DFT-PBEsol run on ZrHgSe2 (R3m) (remark: without LO-TO splitting) finished: ω_max(Γ) = 254 cm⁻¹
MACE-MPA-0 (machine-learned potential) run on hexagonal MoP, under +1.5% shear between [11-20] and [1-100] (remark: without LO-TO splitting) finished: ω_max(Γ) = 231 cm⁻¹; vs experiment: unstrained MoP (P-6m2): highest zone-centre phonon = 409 cm⁻¹ (single crystal, Raman at room temperature)
DFT-r2SCAN run on V2Ni (Fmmm), +1% biaxial strain in the (010) plane (remark: without LO-TO splitting) finished: ω_max(Γ) = 289 cm⁻¹
DFT-PBEsol run on ordered Mg0.75Hg0.25S (P-43m) (remark: without LO-TO splitting) finished: ω_max(Γ) = 345 cm⁻¹
PET-OMAD-S (machine-learned potential) run on Ag2CaPbBr6 (R3), in the Na2CaPbBr6 lattice (remark: without LO-TO splitting) finished: ω_max(Γ) = 160 cm⁻¹
DFT-PBEsol run on Ba2MgPd (R3m) (remark: without LO-TO splitting) finished: ω_max(Γ) = 248 cm⁻¹
DFT-PBEsol run on Ti3Ge (Pm-3m) (remark: without LO-TO splitting) finished: ω_max(Γ) = 245 cm⁻¹
WC run on MgIn2Se4 (I-42m), (110) plane strained biaxially by +0.8% (remark: without LO-TO splitting) finished: ω_max(Γ) = 282 cm⁻¹
SevenNet-l3i5 (machine-learned potential) run on CuPtSn8 (C222) (remark: without LO-TO splitting) finished: ω_max(Γ) = 135 cm⁻¹
PET-OMat-S (machine-learned potential) run on MgZn2WO6 (R3) (remark: without LO-TO splitting) finished: ω_max(Γ) = 775 cm⁻¹
PET-OMAD-S (machine-learned potential) run on Rb2TeO3 (P321), (0001) plane strained biaxially by +1.5% (remark: without LO-TO splitting) finished: ω_max(Γ) = 728 cm⁻¹
DFT-PBEsol run on CrB-type YGe, -3.6% uniaxial deformation along [100] (remark: without LO-TO splitting) finished: ω_max(Γ) = 216 cm⁻¹
PET-MAD-S 1.6 (machine-learned potential) run on MgPbSeS (I41md), in the MgCdSeS lattice (remark: without LO-TO splitting) finished: ω_max(Γ) = 323 cm⁻¹
DFT-PBEsol run on Ca6AgAuGa4 (I4/mmm) (remark: without LO-TO splitting) finished: ω_max(Γ) = 212 cm⁻¹
DFT-HSE06 run on Al4TiGeO10 (Amm2), in the Al4HfTiO10 lattice (remark: without LO-TO splitting) finished: ω_max(Γ) = 857 cm⁻¹
DFT-PBEsol run on SrPbP (P4/nmm) (remark: without LO-TO splitting) finished: ω_max(Γ) = 318 cm⁻¹
PET-MAD-S 1.6 (machine-learned potential) run on AlZnSn (P63mc) (remark: without LO-TO splitting) finished: ω_max(Γ) = 227 cm⁻¹
DFT-r2SCAN run on ScVO4 (P2/c), -0.8% uniaxial strain along [010] (remark: without LO-TO splitting) finished: ω_max(Γ) = 866 cm⁻¹; vs experiment: unstrained ScVO4 (I41/a): highest zone-centre phonon = 826.1 cm⁻¹ (powder, Raman)
DFT-PBEsol run on zircon-type YVO4, +1.5% uniaxial deformation along [001] (remark: without LO-TO splitting) finished: ω_max(Γ) = 894 cm⁻¹; vs experiment: unstrained YVO4 (I41/amd): highest zone-centre phonon = 891 cm⁻¹ (powder, FT-Raman)
DFT-PBEsol run on ZrIrCuAl (F-43m) (remark: without LO-TO splitting) finished: ω_max(Γ) = 266 cm⁻¹
HISS+SOC run on RbHgScF6 (P312) (remark: without LO-TO splitting) finished: ω_max(Γ) = 488 cm⁻¹
DFT-r2SCAN run on monoclinic NiP2 (remark: without LO-TO splitting) finished: ω_max(Γ) = 470 cm⁻¹
DFT (LDA) run on L12 ZrPt3 (Pm-3m) (remark: without LO-TO splitting) finished: ω_max(Γ) = 190 cm⁻¹
DFT-PBEsol run on CdSnSeTe (R-3m) (remark: without LO-TO splitting) finished: ω_max(Γ) = 148 cm⁻¹
DFT-r2SCAN run on LaTiBiO6 (P312), in the LaZrBiO6 lattice (remark: without LO-TO splitting) finished: ω_max(Γ) = 598 cm⁻¹
r2SCAN+rVV10 run on Cu2Ga2S5 (P-3m1), in the Mn2Ga2S5 lattice (remark: without LO-TO splitting) finished: ω_max(Γ) = 412 cm⁻¹
DFT-PBEsol run on LiRh2In (Fm-3m) (remark: without LO-TO splitting) finished: ω_max(Γ) = 389 cm⁻¹
DFT-r2SCAN run on BSi2P (I-42d) (remark: without LO-TO splitting) finished: ω_max(Γ) = 765 cm⁻¹
HISS run on La2Rh4NiPdB2 (I4/mmm) (remark: without LO-TO splitting) finished: ω_max(Γ) = 586 cm⁻¹
rVV10 run on HfSn2Se6 (C2/m) (remark: without LO-TO splitting) finished: ω_max(Γ) = 216 cm⁻¹
DFT-PBEsol run on Sr3Sc2O5S (P4/mmm) (remark: without LO-TO splitting) finished: ω_max(Γ) = 732 cm⁻¹
DFT-HSE06 run on In3Al2GaN6 (C2/m) (remark: without LO-TO splitting) finished: ω_max(Γ) = 637 cm⁻¹